Calculated properties

[MACE-MPA-0 (machine-learned potential)] GaAl2As3 [Cm], Cm order with 39% unlike pairs: polycrystalline shear modulus in the Voigt-Reuss-Hill approximation = 34.61 GPa, Hill Young's modulus E_H = 90.46 GPa, VRH Poisson's ratio = 0.307, Vickers hardness predicted by an empirical model = 5.227 GPa, longitudinal sound velocity v_l (polycrystalline) = 5.497 km s⁻¹, aggregate shear-wave velocity V_S = 2.903 km s⁻¹
[mBJ] KBiO2 [R-3m, no. 166]: hole conductivity effective mass (directional harmonic mean) = 2.610 m₀
[r2SCAN] Al4P3As [Cm]: computed electronic band gap = 1.80 eV
[r2SCAN] LaAsTe [Pnma, no. 62], +1.2% biaxial strain in the (001) plane: volume = 29.3 Å³/atom; vs experiment: unstrained LaAsTe (Pnma): volume 28.05 Å³/atom (153 K, diffraction)
[PBE] t-Te: polycrystalline shear modulus in the Voigt-Reuss-Hill approximation = 14.73 GPa, Hill Young's modulus E_H = 35.78 GPa, stiffness matrix element C11 = 28.94 GPa, stiffness matrix element C12 = 6.89 GPa, stiffness matrix element C13 = 19.96 GPa; vs experiment: shear modulus 16 GPa (trigonal), Young's modulus 41 GPa, C11 32.7 GPa (trigonal, single crystal), C12 8.6 GPa (trigonal, single crystal, constant electric field), C13 25 GPa (trigonal, adiabatic)
[PET-OMAD-S (machine-learned potential)] ordered Ta0.5Nb0.5C [P-6m2, no. 187], at 10 GPa (remark: without LO-TO splitting): highest phonon wavenumber at q = 0 (without LO–TO splitting) = 687 cm-1
[PBEsol] HfVO4 [Pc, no. 7]: density of states within about 0.4 eV of the Fermi energy = 0.352 states/eV per atom, spin polarization near the Fermi level = 97.43 %
[LDA] ZnSnN2 [P-6m2, no. 187]: enthalpy of formation = 0.52 eV atom⁻¹
[PBE0] ordered Na0.5Li0.5NbO3 [R3, no. 146], +1.5% shear strain between [0001] and [11-20]: computed electronic band gap = 5.28 eV
[GFN1-xTB (tight binding)] c-BN: computed minimum direct band gap = 9.876 eV; vs experiment: BN (hexagonal (layered), P63/mmc): smallest direct gap 6.42 eV (film, 300 K, photocurrent excitation spectroscopy)
[PBE] ordered Ge0.5Si0.5O2 [P2_1, no. 4], +0.75% shear strain between [001] and [010]: average nearest-neighbor distance = 1.673 Å, minimum distance from Ge to its nearest neighbors = 1.754 Å, longest center-to-vertex distance in the Ge coordination polyhedron = 1.769 Å
[PBEsol] AlGaMgO4 [R3m, no. 160], -1.2% biaxial strain in the (11-20) plane: (11-20) out-of-plane strain = 1.354 %
[SCAN] InTe, sheet: computed minimum direct band gap = 1.917 eV
[r2SCAN] Na2NiGeO4 [Pc, no. 7]: highest spin magnetic moment among all atomic sites = 1.690 μB
[PBE] CoMn [Pm-3m, no. 221]: bulk modulus K = 195 GPa
[PET-OMAD-S (machine-learned potential)] Te2Se7 [P1]: bulk modulus K = 30 GPa